Calculated properties

PBE run on baddeleyite-type hafnium oxide finished: lattice parameter a = 5.140 angstrom, unit cell dimension b = 5.190 angstrom, c-axis lattice parameter = 5.325 angstrom, volumetric mass density = 9.984 g/cc, average nearest-neighbor distance ⟨d_NN⟩ = 2.080 angstrom, lattice angle β of the conventional cell = 99.69 °; vs measured: a = 5.117, b = 5.175, c = 5.291 Å (on the paper's own axes), density 10050 kg/m³ (monoclinic)
PBE run on orthorhombic MnFe2Pt intermetallic [#25] finished: lattice parameter a = 3.100 angstrom, unit cell dimension b = 4.158 angstrom, c-axis lattice parameter = 8.335 angstrom
PBE run on half-Heusler TiNiSi finished: lattice parameter a = 5.577 angstrom, volumetric mass density = 5.155 g/cc, average nearest-neighbor distance ⟨d_NN⟩ = 2.415 angstrom, smallest interatomic separation = 2.415 angstrom
PBE+D3(BJ) run on rhombohedral CeZrO2S2 [#160] finished: lattice parameter a = 3.778 angstrom, c-axis lattice parameter = 26.36 angstrom, volumetric mass density = 5.007 g/cc, average nearest-neighbor distance ⟨d_NN⟩ = 2.362 angstrom, mean interlayer spacing ⟨d⟩ = 8.788 angstrom
PBE run on cubic Ti2MnBe intermetallic [#225] finished: lattice parameter a = 5.933 angstrom, volumetric mass density = 5.079 g/cc, average nearest-neighbor distance ⟨d_NN⟩ = 2.569 angstrom, average distance between Be and its 8 nearest neighbours = 2.569 angstrom
LDA run on rhombohedral sodium lithium niobium oxide (NaLiNb2O6) [#146] finished: lattice parameter a = 5.272 angstrom, c-axis lattice parameter = 13.68 angstrom
r2SCAN+D3(BJ) run on monoclinic NbWS2Se2 [#6] finished: lattice parameter a = 5.752 angstrom, unit cell dimension b = 3.320 angstrom, c-axis lattice parameter = 12.59 angstrom, lattice angle β of the conventional cell = 90.47 °
r2SCAN run on vacancy-ordered double perovskite cesium hexabromoplatinate finished: lattice parameter a = 10.80 angstrom; vs measured: a = 10.67 Å (powder)
PBE run on sulvanite copper tantalum sulfide finished: lattice parameter a = 5.555 angstrom, volumetric mass density = 4.841 g/cc, average nearest-neighbor distance ⟨d_NN⟩ = 2.341 angstrom, average distance between S and its 4 nearest neighbours = 2.363 angstrom; vs measured: a = 5.519 Å (powder, X-ray diffraction)
PBEsol run on orthorhombic tungsten rhenium oxide (W2ReO9) [#65], point defect P_O (site 1 of 4), 1/18 substitution finished: lattice parameter a = 7.390 angstrom, unit cell dimension b = 13.62 angstrom, c-axis lattice parameter = 3.770 angstrom, average distance from the dopant site to its 2 nearest neighbors = 2.458 angstrom, change in average atomic volume = 5.246 %
PBE run on rhombohedral indium gallium aluminum oxide (In2GaAlO6) [#146], point defect Zr_Al, 1/4 substitution finished: lattice parameter a = 5.347 angstrom, c-axis lattice parameter = 14.10 angstrom, average distance from the dopant site to its 6 nearest neighbors = 2.111 angstrom, change in average atomic volume = 3.785 %
r2SCAN run on orthorhombic indium gallium aluminum antimonide (InGa2AlSb4) [#25], point defect Ge_Sb (next to 2 Ga and 2 In), with 12.5% germanium finished: lattice parameter a = 4.359 angstrom, unit cell dimension b = 4.332 angstrom, c-axis lattice parameter = 12.57 angstrom, average distance from the dopant site to its 4 nearest neighbors = 2.560 angstrom, change in average atomic volume = -2.762 %
PBEsol run on monoclinic ordered TiGe0.5Si1.5 [#3] finished: lattice parameter a = 4.814 angstrom, unit cell dimension b = 8.271 angstrom, c-axis lattice parameter = 4.910 angstrom, lattice angle β of the conventional cell = 119.3 °
PBEsol run on hexagonal tungsten mononitride (WN) [#194] finished: lattice parameter a = 2.835 angstrom, c-axis lattice parameter = 11.51 angstrom
PBEsol run on hexagonal titanium germanide (Ti5Ge3) [#193] finished: lattice parameter a = 7.500 angstrom, c-axis lattice parameter = 5.151 angstrom; vs measured: a = 7.552, c = 5.234 Å (Mn5Si3 type (D8_8), X-ray diffraction)
r2SCAN run on Mg2Cd2ZnHgTe6 [C2], In substituting for Cd (site 1 of 2), 1 in 6 finished: lattice parameter a = 6.489 angstrom, unit cell dimension b = 19.29 angstrom, c-axis lattice parameter = 6.500 angstrom, average distance from the dopant site to its 4 nearest neighbors = 2.877 angstrom, change in average atomic volume = 0.957 %